AlGa2N3 (space group No. 156) by PBE0@PBE → calculated smallest direct gap 4.072 eV [observed: AlGa2N3 (alloy, P63mc): band gap 4.09 eV (film, photoluminescence peak)]
TaTiN (space group No. 65) by PBE → a-axis lattice constant 7.009 Å, length of lattice vector b 7.248 Å, unit-cell edge length c 3.073 Å, density ρ 10.33 g/cm^3, ⟨dNN⟩ 2.083 Å, minimum distance from Ta to its nearest neighbors 2.092 Å
Nb5TaN6 (space group No. 25), (100)-plane biaxial strain: +1%, cell clamped out of plane by PBEsol → E_strain 4.797 meV atom⁻¹, mean in-plane stress (negative in compression) 8.039 GPa
RhSr4SbO8 (space group No. 12) by PBEsol → a-axis lattice constant 13.08 Å, length of lattice vector b 4.002 Å, unit-cell edge length c 7.915 Å, density ρ 5.917 g/cm^3, ⟨dNN⟩ 2.118 Å, conventional-cell β 107.8 °
NaCsGeAs2 (space group No. 46) by HSE06@PBE → calculated smallest direct gap 1.452 eV
AgNaO (space group P4/nmm) by HSE06 → calculated band-gap energy 0.57 eV
LaSi2TaO8 (space group No. 82) by LAK → hole effective mass (harmonic mean over directions) 1.270 m0
Bi2PbCd (space group No. 115), under 2 GPa by PBE → mean atomic volume 39.0 A^3/atom
FeSb3 (space group Im-3), on the lattice of RhSb3 by r2SCAN → density of states N(E) averaged over approximately EF ± 0.4 eV 0.463 states/eV per atom, electron spin polarization in an energy window around EF -75.37 %, largest local spin magnetic moment μ_spin 1.335 μ_B
TiCoSi (space group P-62m), -0.75% uniaxial strain along [0001] by PET-OMat-S (machine-learned potential) → mean atomic volume 12.9 A^3/atom
Zn3S2Se (space group No. 156), +3% (0001) biaxial strain by Stillinger-Weber (force field) → E_strain 15.22 meV atom⁻¹, mean in-plane stress (negative in compression) 3.928 GPa
GaBAsSb (space group No. 25), ε = +3% along [100], all other strain components zero by PBE → ⟨dNN⟩ 2.339 Å, minimum distance from As to its nearest neighbors 2.281 Å, longest As bond length in the first coordination shell 2.460 Å
FeAl (space group Pm-3m) by PBE → density of states N(E) averaged over approximately EF ± 0.2 eV 1.116 states/eV per atom, average vF 3.041 10⁵ m/s, electron spin polarization in an energy window around EF -77.22 %, largest local spin magnetic moment μ_spin 0.748 μ_B [observed: ordered moment 0 μB (for Fe)]
Y5Si3H (space group No. 193) by r2SCAN → heat of formation -0.82 eV atom⁻¹
manganese(II) bromide (space group No. 12), +1.6% (001) biaxial strain by r2SCAN+rVV10 (remark: doubtful) → average electron effective mass 1.76 m0
Al3Nb4C6 (space group No. 194) by PBEsol → calculated band-gap energy 0.00 eV
WMoTe4 (space group P-6m2) by r2SCAN+rVV10 → a-axis lattice constant 3.546 Å, unit-cell edge length c 14.22 Å, density ρ 8.472 g/cm^3, ⟨dNN⟩ 2.725 Å
Ti3AlSi (space group Pm-3m) by PBEsol → heat of formation 0.12 eV atom⁻¹
CrNbCSi (space group No. 25) by r2SCAN → density of states N(E) averaged over approximately EF ± 0.2 eV 0.644 states/eV per atom, average vF 2.394 10⁵ m/s
HfGe2SiO8 (space group No. 3) by PBE → VRH shear modulus G 85.36 GPa, aggregate Young's modulus Y (VRH) 226.5 GPa, ν (Hill average) 0.327, polycrystalline longitudinal elastic wave velocity vl 6.981 km s⁻¹, shear sound speed (polycrystalline) 3.542 km s⁻¹
Ge2InGa3S8 (space group No. 21) by SevenNet-0 (machine-learned potential) → mean atomic volume 20.9 A^3/atom
Cu2InGaO4 (space group P-3m1), +0.8% biaxial strain in the (10-10) plane by PBEsol → calculated smallest direct gap 0.742 eV
iron oxychloride (space group No. 13), +0.5% uniaxial deformation along [100] by rev-vdW-DF2 → longest Cl bond length in the first coordination shell 2.349 Å, mean transverse strain ε_trans -0.177 %
γ-magnesium hydride, -2% (001) biaxial strain by SevenNet-l3i5 (machine-learned potential) → E_strain 2.235 meV atom⁻¹, mean in-plane stress (negative in compression) -1.834 GPa